First-principles data

Task: estimate the RPBE result for BaSrTa2O6 (P4/mmm).
Answer: density of states within about 0.2 eV of the Fermi level 0.248 states/eV per atom

Task: estimate the r²SCAN result for C$_2$Ge$_2$HfSi$_3$ (Cmm2).
Answer: computed band gap 0.00 eV

Task: estimate the GGA-PBEsol result for InKS$_2$ (R-3m).
Answer: static dielectric constant 12.8

Q: What does PBE+U give for AgKO$_6$V$_2$ (C2/c)?
A: The lattice constant a is 10.93 Å, the lattice constant b is 10.30 Å, the lattice constant c is 5.948 Å and the β of the conventional cell is 105.5 °.

Task: estimate the SevenNet-l3i5 (machine-learned potential) result for cubic tantalum monocarbide.
Answer: bulk modulus 326 GPa
As measured, TaC (Fm-3m) has a bulk modulus of 330 GPa.

Task: estimate the PW91 result for Mo (Fm-3m).
Answer: volume 16.0 Å³ per atom
When Mo (Im-3m) is measured, the volume is 15.59 Å³/atom (diffraction).

Task: estimate the r²SCAN result for wurtzite ZnSe (P63mc).
Answer: melting point 1657 K
In the lab, it shows a melting point of 1798 K (compiled value).

Task: estimate the rVV10 result for AlAsBN (P-6m2) (remark: without LO-TO splitting).
Answer: highest zone-center phonon frequency 923 cm⁻¹

Task: estimate the GFN1-xTB (tight binding) result for NbWMo2Se8 (Pmm2) (-0.8% biaxial strain in the (010) plane).
Answer: density of states within about 0.4 eV of the Fermi level 0.303 states/eV per atom, energy relative to the unstrained cell 1.131 meV/atom and mean in-plane stress, positive in tension -1.278 GPa

Task: estimate the GGA-PBEsol result for ordered Ir$_2$Ge$_{0.5}$Si$_{0.5}$ (P-6m2) (pressurized to 2.5 GPa).
Answer: density of states within about 0.2 eV of the Fermi level 0.486 states/eV per atom

Task: estimate the GGA-PBEsol result for TaNb2Si3C6 (P3m1).
Answer: volume 12.1 Å³ per atom

Q: What does GGA-PBEsol give for Ga$_2$InN$_6$Sc$_3$ (C2)?
A: The volume is 10.9 Å³ per atom.